Simulation summary

hybrid DFT (HSE06) gives byströmite (magnesium antimonate) a calculated min. direct gap of 3.30 eV, a density ρ of 6.02 g/cc and a signed distance to the hull of all other phases (positive above) of -141 meV per atom. Experimentally, MgSb2O6 (P42/mnm) has an optical gap of 4.3 eV (powder, optical) and a density of 5.99 g/cm³ (byströmite, calculated from X-ray cell).
hybrid DFT (HSE06) gives monoclinic GaAlO3 (space group C2/m) a calculated min. direct gap of 5.20 eV. Experiment gives GaAlO3 (alloy, R-3c) a band gap of 6.45 eV (film, XPS energy-loss onset).
hybrid DFT (HSE06) predicts that Cs2SiSe4 (space group C2/m) has a calculated min. direct gap of 2.98 eV and a calculated band gap including spin-orbit coupling of 2.91 eV.
hybrid DFT (HSE06) gives Cu2HgSnTeS3 (space group Cm) a calculated min. direct gap of 0.63 eV, a density ρ of 5.89 g/cc and a signed distance to the hull of all other phases (positive above) of 50 meV per atom.